How well do first-principles methods describe K6Ti2O7 (P21/c)?

Volume: calculated: HSE 19.38 Å³/atom; r²SCAN 19.08 Å³/atom; r2SCAN+rVV10 18.69 Å³/atom | experiment: 19.16 Å³/atom (diffraction)